First-principles data

Q: What does r2SCAN give for CoU2S5 (space group C2/c, no. 15)?
A: The E_f is -1.47 eV atom⁻¹.

Q: What does r²SCAN+rVV10 give for TlAsS2 (space group R-3m, no. 166) (remark: without LO-TO splitting)?
A: The highest Γ-point phonon frequency is 268 cm-1.

Q: What does a learned potential, in random cells that it relaxed and DFT didn't give for WReTe2 (space group Pm, no. 6) (pair: Re W)?
A: The MLIP ordering energy is 9 meV atom⁻¹.

Task: estimate the PBE result for Nb3Ru5 (space group Cmmm, no. 65).
Answer: volume per atom 15.4 Å³/atom

Task: estimate the LDA result for YSbTe (space group P4/nmm).
Answer: volume per atom 26.4 Å³/atom

Task: estimate the r²SCAN+rVV10 result for CaSiH (space group Cmcm).
Answer: E_f -0.50 eV atom⁻¹

Task: estimate the r2SCAN result for Y2O3 (space group R-3c).
Answer: modulus of rigidity (G) 67 GPa and modulus of elasticity 174 GPa
Experiment gives Y2O3 (Ia-3) a Young's modulus of 173 GPa. Experiment gives Y2O3 (cubic, Ia-3) a shear modulus of 66.3 GPa.

Task: estimate the r²SCAN+D4 result for Hg3SiO2F6 (space group P-3m1).
Answer: net magnetic moment μ 0.00 μB per atom

Q: What does r2SCAN give for TiGeO4 (space group P2/c, no. 13)?
A: The E_f is -2.54 eV atom⁻¹.

Task: estimate the r2SCAN result for RbMoO3 (space group Pm-3m).
Answer: second-largest principal plasma energy ħω_p as a fraction of the largest 1 and a* − b* 74

Q: What does r²SCAN+rVV10 give for MgPdBe4 (space group F-43m, no. 216)?
A: The transport spin polarization (negative if minority spins dominate) is 0.0 %, the electron group velocity at the Fermi surface is 3.80 10⁵ m/s, the lowest plasma frequency ωp along any direction is 2.02 eV, the bulk resistivity times mean free path, ρ0λ is 47.3 10⁻¹⁶ Ω m², the minimum ρλ over the transport axes is 47.3 10⁻¹⁶ Ω m² and the highest ρλ among the transport axes is 47.3 10⁻¹⁶ Ω m².

Q: What does r²SCAN+rVV10 give for AgSnBSe4 (space group Pc, no. 7)?
A: The volume per atom is 24.2 Å³/atom.

Q: What does HSE06 give for V3SbS6 (space group Cm, no. 8)?
A: The calculated min. direct gap is 0.85 eV.

Task: estimate the r²SCAN+rVV10 result for NaNbTe2 (space group P-6m2).
Answer: E_f -0.75 eV atom⁻¹

Q: What does r2SCAN give for CsKAu (space group C2/m, no. 12)?
A: The density ρ is 3.80 g/cm³ and the cohesive energy per atom is 1.89 eV atom⁻¹.

Task: estimate the HSE06 result for Bi2AuGeTe5 (space group P2/m, no. 10).
Answer: calculated min. direct gap 0.90 eV

Q: What does r2SCAN give for NbPd2 (space group Immm)?
A: The density ρ is 10.87 g/cm³, the formation energy ΔEcp relative to the most competing phases is -34 meV atom⁻¹, the cohesive energy per atom is 5.31 eV atom⁻¹ and the N(EF) is 0.58 per eV per atom.

Task: estimate the a calculation of masses (PBEsol's bands fitted to HSE06's, with spin-orbit coupling) result for RbGeBr3 (space group R3m) (carriers: electrons).
Answer: minimum eigenvalue of the electron effective mass tensor at the HSE06 level 0.20 m0, largest principal electron effective mass (HSE06) 0.30 m0, density of states effective mass for electrons mde with the HSE06 hybrid functional 0.22 m0, assured m*_DOS,e (HSE06) 0.22 m0, electron complexity factor (HSE06) 0.8 and assured electron complexity factor (HSE06) 0.8

Q: What does r²SCAN+rVV10 give for NbWCl6F2 (space group Imm2, no. 44)?
A: The net magnetic moment μ is 0.00 μB per atom.

Q: What does r2SCAN give for WC-type niobium nitride?
A: The volume per atom is 10.9 Å³/atom.
As measured, it has a volume of 10.44 Å³/atom (diffraction).

Q: What does r²SCAN+rVV10 give for Cs2AgPdI5 (space group Amm2, no. 38)?
A: The net magnetic moment μ is 0.00 μB per atom.

Task: estimate the r²SCAN+rVV10 result for Ta10Rh5H4 (space group P42/mnm).
Answer: E_f -0.30 eV atom⁻¹

Q: What does r2SCAN give for KTaP2O6(P2O7) (space group P2_12_12_1, no. 19)?
A: The maximum electromechanical coupling coefficient k_t² is 0.1 %, the maximum longitudinal piezoelectric strain coefficient is 0.6 pC/N, the maximum longitudinal piezoelectric constant e33 is 0.05 C m⁻², the maximum effective transverse piezoelectric coefficient e31,f is 0.07 C m⁻², the largest g33 over all crystal orientations is 8.5 mV m/N and the highest thin-film figure of merit for energy harvesting (e31,f²/ε) is 0.1 GPa.

Task: estimate the r2SCAN result for Rb4Au3 (space group I-43d, no. 220).
Answer: second-largest principal plasma energy ħω_p as a fraction of the largest 1